DFT results

[r2SCAN] chalcopyrite CdSnAs2: lattice constant a = 6.146 Å, lattice constant c = 12.03 Å, density = 5.569 g/cm³, mean distance to the nearest neighbour = 2.634 Å, shortest distance between two atoms = 2.626 Å; vs observed: a = 6.093 Å, density = 5.72 g/cm³ (chalcopyrite)
[PBE+D3(BJ)] In4TeSeS2 [P3m1, no. 156], arsenic replacing tellurium, 1 in every 4 substituted: lattice constant a = 3.986 Å, lattice constant c = 16.62 Å, mean distance from the doped site to its 3 nearest neighbours = 2.644 Å, change in volume per atom = -1.945 %
[PBE] α-MgPd3: lattice constant a = 3.967 Å, lattice constant c = 15.87 Å; vs observed: a = 3.923, c = 15.653 Å (powder X-ray diffraction)
[PBEsol] ScN, (110)-oriented film, ca. 10 Å thick: lattice constant a = 3.163 Å, lattice constant b = 4.473 Å, mean distance to the nearest neighbour = 2.108 Å, height between the outermost atoms = 7.659 Å
[PBEsol] CuInO2 [C2/m, no. 12], cadmium replacing copper, doped at 1 in 9, biaxially strained by +0.75% in the (11-20) plane: lattice constant a = 5.774 Å, lattice constant b = 3.316 Å, lattice constant c = 6.107 Å, mean distance from the doped site to its 2 nearest neighbours = 2.106 Å, change in volume per atom = 0.998 %
[PBE] HgZn2Sn3P6 [P-4m2]: lattice constant a = 4.087 Å, lattice constant c = 17.40 Å
[PBEsol] GeSi4C [P3m1, no. 156]: lattice constant a = 3.646 Å, lattice constant c = 9.039 Å, density = 3.143 g/cm³, mean distance to the nearest neighbour = 2.141 Å, shortest distance between two atoms = 1.901 Å
[PBE] CsLaNF [R3m, no. 160], carbon replacing nitrogen, 1 in every 7 substituted: lattice constant a = 3.872 Å, lattice constant c = 21.56 Å, mean distance from the doped site to its 3 nearest neighbours = 2.530 Å, change in volume per atom = 1.107 %
[PBEsol] AlBSb2 [P3m1], Sn substituting for Sb (next to 1 Al and 3 B), 1 in 18: lattice constant a = 3.954 Å, lattice constant c = 6.844 Å, mean distance from the doped site to its 4 nearest neighbours = 2.444 Å, change in volume per atom = -0.662 %
[PBE] GeHf3O8 [C2, no. 5]: lattice constant a = 8.769 Å, lattice constant b = 8.769 Å, lattice constant c = 8.774 Å
[PBE] WIrO4 [Cmmm, no. 65]: lattice constant a = 6.603 Å, lattice constant b = 6.759 Å, lattice constant c = 3.048 Å, density = 10.74 g/cm³, mean distance to the nearest neighbour = 1.987 Å, shortest distance between two atoms = 1.942 Å
[PBEsol] CsAgBr2 [P21/m]: lattice constant a = 4.585 Å, lattice constant b = 5.769 Å, lattice constant c = 10.11 Å